HgZnS$_2$ (mercury zinc sulfide) (space group P3m1)
functional: SevenNet-l3i5 (machine-learned potential)
mean atomic volume: 24 Å3/atom

fcc metallic silver
functional: r2SCAN
mean atomic volume: 17 Å3/atom
measured: volume 16.87 Å³/atom (diffraction)

NaBH4 (space group P42/nmc), started as P-421c
functional: PBEsol
mean atomic volume: 9 Å3/atom

HfZrN2 (space group P-6m2), +2.4% uniaxial strain along [0001]
functional: PET-MAD-S 1.6 (machine-learned potential)
mean atomic volume: 12 Å3/atom